Calculated properties

According to r2SCANh, ZrWO5 (P-1) has an optical permittivity ε_opt of 4.84, a min. optical phonon freq. (Γ point) of 86 cm^-1 and a maximum phonon frequency ω_max at Γ (with NAC) of 994 cm^-1. According to the Boltzmann equation for a metal (on r2SCAN's electron-phonon coupling, with PBEsol's spin-orbit correction), Sc8Tc4Cu3Au (Pm-3m) (spin-orbit: if heavy) has a phonon contribution to the electrical resistivity at 300 K at the r2SCAN level, with any spin-orbit coupling (SOC) correction included of 26.71 uOhm cm, an electrical resistivity due to phonon scattering at 300 K in the direction of highest conductivity (r²SCAN plus any spin-orbit coupling correction) of 26.71 uOhm cm, a maximum-to-minimum directional resistivity ratio from r2SCAN with any spin-orbit coupling correction of 1.00, an electronic mean free path ℓ at T = 300 K from r²SCAN, with any spin–orbit coupling correction included of 12.5 nm, a Drude relaxation time at 300 K of 43.6 fs and a ρ(300 K) for 8 nm × 8 nm wire (r2SCAN, SOC-corrected where applicable) of 50.0 uOhm cm. According to Boltzmann equation in PET-MAD, on a structure that the potential relaxed and DFT didn't, K5Cu7O6 (Immm) (temperature: 300) has a wave-like tunneling fraction of κ_L at 300 K from the Boltzmann transport equation with a machine learning potential of 30.72 %, a MLIP-BTE ratio of four-phonon to total scattering for heat-conducting modes at T = 300 K of 13.5 %, a Λ_50 at 300 K (phonon BTE, MLIP) of 10.8 nm, an a-axis lattice thermal conductivity at 300 K (BTE, machine-learned potential) of 0.92 W m-1 K-1, a lattice contribution to the thermal conductivity along b at 300 K (Boltzmann transport, ML interatomic potential) of 0.63 W m-1 K-1 and a c-axis lattice thermal conductivity at 300 K from the Boltzmann transport equation with a machine-learned potential of 0.65 W m-1 K-1. At the r2SCANh level, NdNbO4 (I41/amd) (remark: 4f levels left out) shows a calculated electronic band gap of 5.57 eV. At the HSE06+D3 level, Na2Li2SrBi2 (R-3m) shows a cell volume per atom of 25.5 Å^3/atom. According to r²SCAN, TaMnCo2 (Fm-3m) has a rigidity modulus of 102 GPa and an elastic modulus of 262 GPa. According to r2SCAN+rVV10, PtSnS4 (R-3m) has a calculated electronic band gap of 1.26 eV. At the HSE06 level, Ba4Pt3Ge12Si4P4 (P-43n) shows a calculated electronic band gap of 0.61 eV. According to r²SCAN, the (100) surface of RuP (P-1) has a γ_surf of 1.53 J m-2. At the r²SCAN level, Ni3CuP8 (P2/m) (no spin) shows a cell volume per atom of 14.1 Å^3/atom. At the HSE06 level, Sr2MgCdSn4O12 (R3) shows a cell volume per atom of 13.3 Å^3/atom. Experiment gives SiC (phase not stated) a bulk modulus of 226.5 GPa (ceramic, hot-pressed with AlN sintering aid, ultrasonic). According to r²SCAN, SiC (Pnnm) has a bulk modulus B_0 of 222 GPa. At the r2SCAN+rVV10 level, KSn3OsF3 (Pm-3m) shows a cell volume per atom of 17.8 Å^3/atom. According to r2SCANh, cubic ZnO2 has a magnetic moment of 0.00 μ_B/atom. According to r2SCAN+rVV10, Ag2HgSiSe3S (Cm) has a density of 6.11 g/cm3, an energy relative to competing phases of 42 meV per atom and an E_coh of 3.20 eV atom⁻¹. At the phonons alone in r2SCAN, at 300 K level, GaAl4B6 (R-3m) (spin-orbit: if heavy) shows a phonon contribution to the electrical resistivity at 300 K at the r2SCAN level, with any spin-orbit coupling (SOC) correction included of 7.71 uOhm cm and an electronic mean free path ℓ at T = 300 K from r²SCAN, with any spin–orbit coupling correction included of 13.5 nm. According to r²SCAN, the (021) surface of orthorhombic CaVO3 (Pnma) (remark: perhaps lowered by a distortion) has a γ_surf of 1.07 J m-2. According to r2SCAN+DMFT at 600 K with no U on the anions, Ni5MnTi2O12 (P1) (double counting: following, bands: r2scan, kelvin: 600, wavelength: 633) has a DMFT reflectance at 633 nm of 19 %, a DMFT-calculated linear absorption coefficient for 633 nm light of 8.6 per μm, an E(α = 5 μm⁻¹) in DMFT (insulator) of 1.1 eV and a solar absorptance α_s of the 200 nm insulating film (DMFT) of 76 %. At the r²SCAN level, Al7B18 (R-3m) shows a rigidity modulus of 117 GPa and an elastic modulus of 290 GPa. According to r2SCAN+U, BeNiO2 (Fdd2) has a rigidity modulus of 84 GPa and an elastic modulus of 216 GPa. At the at 0 K, r2SCAN+rVV10 level, TiO(NO3)2 (Cmc21) shows a largest clamped electro-optic coefficient of 53.56 pm/V, a largest n³r at constant strain of 495.9 pm/V and a best-direction ratio of clamped n³r to the dielectric constant along the field of 24.31 pm/V. At the HSE06+D3 level, AgNO3 (R3c) shows a highest Γ-point phonon frequency without LO–TO splitting (HSE06) of 1424 cm^-1, a strongest IR line intensity normalized to the sum of all IR intensities, calculated with HSE06 of 88 %, a HSE06 integrated intensity of the strongest infrared band of 2524 km/mol per formula unit, a HSE06 total integrated infrared absorption intensity per unit volume of 44.30 km/mol per Å³ and a frequency ω of the mode with the highest IR intensity at the HSE06 level of 1397 cm^-1. Experimentally, Ni2O3 (phase not stated) has a density of 4.83 g/cm³. According to r2SCAN+U, Ni2O3 (P21/m) has a density of 5.43 g/cm3, an energy relative to competing phases of 149 meV per atom and a density of states at the Fermi level of 0.21 per eV per atom. At the r²SCAN level, ZnAl4ON4 (P63mc) shows a cell volume per atom of 10.6 Å^3/atom. At the PBEsol level, Ti3SiB4 (P-6m2) shows a bulk modulus B_0 of 214 GPa. Measurements on CuAlO2 (R-3m) find a highest zone-centre phonon of 767.2 cm⁻¹ (rhombohedral delafossite, Raman spectroscopy). According to HSE06, delafossite CuAlO2 (R-3m) has a HSE06 differential Raman cross section per unit volume of the most intense peak above 50 cm⁻¹ of 37.9 10⁻⁹ per cm and steradian, a sum of HSE06 scattering efficiencies of all Raman peaks above 50 cm⁻¹ excluding longitudinal optical phonons of 67.0 10⁻⁹ per cm and steradian, a HSE06 area fraction of the strongest peak in the Raman spectrum of 57 % and a highest Γ-point phonon frequency without LO–TO splitting (HSE06) of 773 cm^-1. According to r²SCAN, CsAgSiTe3 (P213) has a cell volume per atom of 39.3 Å^3/atom. According to r2SCAN+rVV10, MgCdTeSe (R3m) has an a-axis lattice thermal conductivity at 300 K (r2SCAN, phonon BTE) of 7.02 W m-1 K-1, a κ_ph(300 K) parallel to b from the Peierls–Boltzmann equation at the r²SCAN level of 7.02 W m-1 K-1, a c-axis lattice thermal conductivity at 300 K from the Boltzmann transport equation with r2SCAN of 5.61 W m-1 K-1, a thermal-conductivity-weighted median phonon mean free path at 300 K from r2SCAN BTE calculations of 48.5 nm, an isotopically pure average lattice thermal conductivity at 300 K (r2SCAN, BTE) of 6.74 W m-1 K-1 and a Γ_4ph/Γ_total of heat-carrying phonons (r2SCAN+vdW, 300 K) of 24 %. According to r²SCAN, Li2MgSiO4 (I-4) (temperature: 300) has a c-axis lattice thermal conductivity at 300 K from the Boltzmann transport equation with r2SCAN of 21.81 W m-1 K-1. At the r²SCAN level, Ba3Pb2Be4Ti4O17 (C2) shows a rigidity modulus of 63 GPa and an elastic modulus of 160 GPa. At the r²SCAN level, the (20-21) facet of BiIn2GaO5 (P-6m2) shows a γ_surf of 1.02 J m-2. In the lab, SrHfO3 (Pnma) shows a band gap of 6.1 eV (film, spectroscopic ellipsometry). According to HSE06, orthorhombic perovskite SrHfO3 (Pnma) has a calculated electronic band gap of 5.86 eV.